First-principles data

- PdTaNbSe6, 2D form, keeping the PdTaNbS6 lattice: DFT (PBE) density of electronic states g(E) within roughly 0.2 eV on either side of the Fermi level 0.193 states/eV per atom
- Co in Im-3m: DFT (PBE) density of electronic states g(E) within roughly 0.2 eV on either side of the Fermi level 1.497 states/eV per atom, average Fermi velocity 3.219 10⁵ m/s, near-E_F spin polarization -80.69 %, maximum atom-resolved spin moment 1.852 Bohr magnetons [measured: Co (Im-3m): ordered moment 1.7 μB (film, for Co)]